First-principles data

Calculations on nickel manganese germanide (Ni₄MnGe₃) (Im-3m) with mBEEF (remark: not the ground state) yield an electronic density of states near the Fermi level (within about 0.2 eV) of 0.394 states/eV per atom, a spin polarization near the Fermi level of 2.24 % and a maximum local spin moment of 3.865 Bohr magnetons.
Calculations on Ba2CuNiGe6 (Amm2) with DFT-PBEsol yield a lowest optical phonon frequency at Γ (imaginary shown as negative) of 81.27 cm-1.
Calculations on SrMgAg2 (R-3m) with DFT-r2SCAN yield an electron-phonon resistivity at 300 K of 8.8 uOhm cm.
With DFT-PBEsol, we obtain for cesium bismuth oxide (CsBiO₂) (C2/c) a one-third of the trace of the high-frequency dielectric tensor of 3.985 and a polarization-averaged long-wavelength refractive index of 1.996.
With PET-OMAD-S (machine-learned potential), we obtain for MgHg3S2Te2 (R3m) an E_f of -0.30 eV/atom.
With CHGNet 0.3.0 (machine-learned potential), we obtain for Pb2SeTe (R-3m) (+3% biaxial strain in the (0001) plane) (remark: without LO-TO splitting) a highest Γ-point phonon frequency of 103 cm-1.
With OFR2, we obtain for beta-zinc molybdenum oxide a volume per atom of 10.9 Å3/atom. In the lab, ZnMoO4 (P-1) shows a volume of 14.27 Å³/atom (diffraction).
With DFT (LDA), we obtain for yttrium chromium gallium carbide (YCr₂Ga₂C) (P4/mmm) an electronic density of states near the Fermi level (within about 0.2 eV) of 0.664 states/eV per atom and a maximum local spin moment of 0.000 Bohr magnetons.